* CsCl-type ScCd: RPBE incompressibility 64 GPa
* MgCd5S6 in P31m, no. 157, ε_[0001] = +1%, uniaxial: DFT-PBEsol average electron effective mass 0.15 m₀
* Al3PAs2 in P3m1, no. 156: GW (G₀W₀@LDA) calculated minimum direct band gap 2.596 eV
* MgScAlO4 in R3m, at 4 GPa: PET-OMAD-S (machine-learned potential) V/N 10.5 A^3/atom
* BCT-ZnO: DFT-r2SCAN (remark: doubtful: it includes the strain energy of another functional's geometry) E − EWZ 33.05 meV/atom
* NaCu3O2 in R-3m, no. 166: DFT-PBEsol (remark: doubtful) static relative permittivity 8.6
* HfTa2WC4 in R3m: PET-MAD-S 1.6 (machine-learned potential) polycrystalline shear modulus in the Voigt-Reuss-Hill approximation 149.2 GPa, E_Hill 376.1 GPa, elastic stiffness constant C11 452.6 GPa, elastic stiffness constant C12 146.4 GPa, elastic stiffness constant C13 188.4 GPa, elastic stiffness constant C33 406.8 GPa
* WMoN2 in Pnnm: DFT-r2SCAN (remark: doubtful: the cells may differ in a second way, such as a distortion that only some of them made, so their differences needn't come from the stated change) average DOS within approximately ±0.4 eV of the Fermi level 0.437 states/eV per atom, energy relative to the ordered Cm structure 24.06 meV/atom
* Sr3HfF10 in Pmmm, no. 47: AM05 V/N 13.2 A^3/atom
* Cd3ZnS2Se2 in P3m1, no. 156: RPBE ΔHf -0.68 eV/atom
* HfTi2N3 in Immm, +1.2% uniaxial strain along [100]: PET-OMat-S (machine-learned potential) V/N 10.5 A^3/atom
* K2Na6Ni5O10 in Cm, no. 8: PBE+U lattice parameter a 8.735 Å, b-axis length 13.99 Å, unit-cell parameter c 5.843 Å, angle β between the conventional lattice vectors a and c 112.8 deg
* TlAl2CAs in P4mm, no. 99, (001) plane strained biaxially by +3%, remaining dimensions unchanged: DFT-PBE calculated Eg 0.15 eV
* TaW2N3 in C2/m, no. 12, 7.5 GPa: DFT-PBEsol average DOS within approximately ±0.4 eV of the Fermi level 0.515 states/eV per atom
* TiTaW in Imma, no. 74, uniaxial strain ∥ [001]: -3.6%, transverse dimensions constant: DFT-PBEsol avg. NN distance rNN 2.690 Å, minimum first-shell distance around Ta 2.955 Å, maximum first-shell bond length around tantalum 3.173 Å
* BeZnSe2 in R3m: DFT-PBEsol V/N 19.6 A^3/atom
* VNb2TaO8 in Cmmm: DFT-PBEsol magnetic moment per atom 0.26 μB/atom
* CoCu2Al3 in Fmm2, no. 42, 10 GPa: DFT-PBEsol ΔV/V0 -7.391 %
* CoCuIn in P3m1, no. 156: RPBE magnetic moment per atom 0.39 μB/atom
* CdCl2 in R-3m, no. 166, shear strain of +4.5% between the [0001] and [1-100] directions: DFT (LDA) min. optical phonon freq. at Γ (imag. as negative) 134.0 cm-1
* MoCoNiSi3 in R3m, +1.6% biaxial strain in the (0001) plane, other dimensions held: PET-OMAD-S (machine-learned potential) strain energy Es 8.608 meV/atom, direction-averaged in-plane stress σip (positive for tension) 5.953 GPa
* rutile (TiO2), (001) plane strained biaxially by +1%: DFT-PBEsol V/N 10.5 A^3/atom; vs experimental value: unstrained TiO2 (P42/mnm): volume 10.39 Å³/atom (300 K, diffraction)
* PdAuSn8 in C222, no. 21, 2 GPa: DFT-r2SCAN (remark: doubtful) N(EF) 0.409 states/eV per atom
* GeSSe in P3m1, no. 156: rVV10 min. optical phonon freq. at Γ (imag. as negative) 103.4 cm-1
* FeB-type TiSi in Pnma: DFT-PBEsol lattice parameter a 6.455 Å, b-axis length 3.621 Å, unit-cell parameter c 4.964 Å, theoretical density 4.348 g/cm^3, avg. NN distance rNN 2.468 Å, minimum first-shell distance around Si 2.391 Å; vs experimental value: a = 6.55, b = 3.64, c = 4.99 Å (published cell of synthetic TiSi, on the paper's own axes), density 4.21 g/cm³ (X-ray)
* TlCu2TaS4 in Ama2, no. 40, (001) plane strained biaxially by -2.4%: DFT-PBEsol lattice parameter a 7.113 Å, b-axis length 17.54 Å, unit-cell parameter c 5.510 Å, theoretical density 6.190 g/cm^3, avg. NN distance rNN 2.400 Å, minimum first-shell distance around Tl 3.165 Å; vs experimental value: TlCu2TaS4 (Ama2): a = 7.387, b = 18.092, c = 5.523 Å (diffraction, on the paper's own axes)
* MgCdZnO3 in P3m1, no. 156, ε_[1-100] = -1.5%, uniaxial: DFT-PBE V/N 11.0 A^3/atom
* CdSe in P63mc, no. 186, keeping the CdS lattice: HSE06@PBE calculated minimum direct band gap 1.779 eV; vs experimental value: unstrained CdSe (P63mc): band gap 1.8 eV (295 K)
* HfTi3Si2Ge2 in Pmm2: BLYP average DOS within approximately ±0.2 eV of the Fermi level 0.511 states/eV per atom
* Pb2HfTiO6 in P4mm: DFT-HSE06 calculated minimum direct band gap 3.464 eV
* Fe7Co6Ni in P2/m, no. 10, (001) plane strained biaxially by +1%: WC magnetic moment per atom 2.19 μB/atom
* LiInHf2O6 in R3, no. 146: MACE-MPA-0 (machine-learned potential) V/N 12.6 A^3/atom